Simulation summary

TaNb3PN3 [Pm] | revTPSS (remark: doubtful: it includes the strain energy of another functional's geometry) | formation energy: -0.98 eV/atom
Pb5Se4Te [C2/m] | DFT (PBE) (remark: doubtful: it includes the strain energy of another functional's geometry) | formation energy: -0.52 eV/atom
Hf2Sn2Te3SSe4, two-dimensional crystal | RPBE | formation energy: -0.71 eV/atom
lutetium orthoniobate [P2/c] | DFT (PBE) | formation energy: -3.18 eV/atom
WMoN2 [P63/mmc] | DFT (PBE) | formation energy: -0.35 eV/atom
Cs2SnBr5Cl [I4mm] | PET-OMat-S (machine-learned potential) | formation energy: -1.46 eV/atom
ZrHf2TiN4 [Cm] | DFT (PBEsol) | formation energy: -1.95 eV/atom
Mo2ReS5Se [Cm] | MACE-MPA-0 (machine-learned potential) (remark: doubtful: it includes the strain energy of another functional's geometry) | formation energy: -0.63 eV/atom
Zr10CuAuSn6 [P-31m] | DFT (PBE) | formation energy: -0.57 eV/atom
Ta6C2N [P312] | DFT (PBEsol) | formation energy: -0.78 eV/atom
Nb2CS2 [R-3m], sheet, 1 layer | PET-OMAD-S (machine-learned potential) (remark: doubtful: it includes the strain energy of another functional's geometry) | formation energy: -0.98 eV/atom
WReS2Te2 [Pm] | PBE+D3(BJ) | formation energy: -0.28 eV/atom
YAl3N4 [Cmmm] | DFT (PBE) | formation energy: -1.08 eV/atom
HfZrO4 [Pc] | MACE-MPA-0 (machine-learned potential) | formation energy: -3.61 eV/atom
RuAsP [Pmn21] | MACE-MPA-0 (machine-learned potential) | formation energy: -0.51 eV/atom
In6GaB2Al3Sb12 [P1] | DFT (PBEsol) | formation energy: 0.09 eV/atom
Au4In4SnSb3 [Amm2] | DFT (r2SCAN) | formation energy: -0.12 eV/atom
Sb2SeSTe [Pm] | r²SCAN+D4 | formation energy: -0.24 eV/atom
W3MoS6Se2 [Cm], two-dimensional crystal, layer count 1 | MACE-MPA-0+D3(BJ) (machine-learned potential) | formation energy: -0.78 eV/atom
MgCuAl2 [Cmcm] | DFT (r2SCAN) | formation energy: -0.20 eV/atom; vs experiment: formation enthalpy -63.22 kJ/mol
zinc-blende SiGe | DFT (r2SCAN) | formation energy: 0.02 eV/atom
HfNbC2 [R-3m] | DFT (PBEsol) (remark: doubtful: it includes the strain energy of another functional's geometry) | formation energy: -0.84 eV/atom
1T-titanium(IV) telluride [P-3m1] | DFT (LDA) (remark: doubtful: it includes the strain energy of another functional's geometry) | formation energy: -0.75 eV/atom; vs experiment: formation enthalpy -50.9 kcal/mol, or -0.736 eV/atom
W2MoSi6 [C222] | r²SCAN+D3(BJ) | formation energy: -0.38 eV/atom
Sb2S2BrI [Pmn21] | PET-OMat-S+D3(BJ) (machine-learned potential) | formation energy: -0.60 eV/atom
Pt6CoNiGe4Si4 [Cm] | DFT (PBEsol) (remark: doubtful: it includes the strain energy of another functional's geometry) | formation energy: -0.58 eV/atom
SrCaPb2Ti4O12 [I4/mmm] | SevenNet-l3i5 (machine-learned potential) | formation energy: -2.70 eV/atom
CdZnO2 [Pmmm] | DFT (PBEsol) | formation energy: -1.19 eV/atom
PtPdTe4 [C2/m] | PET-MAD-S 1.6 (machine-learned potential) | formation energy: -0.40 eV/atom
In2AlPAs2 [Cm] | rSCAN (remark: doubtful: it includes the strain energy of another functional's geometry) | formation energy: -0.47 eV/atom
Ga3Al3P2As4 [P3m1] | DFT (PBE) (remark: doubtful: it includes the strain energy of another functional's geometry) | formation energy: -0.42 eV/atom
In2GaAlAs4 [Pmm2] | DFT (PBEsol) | formation energy: -0.26 eV/atom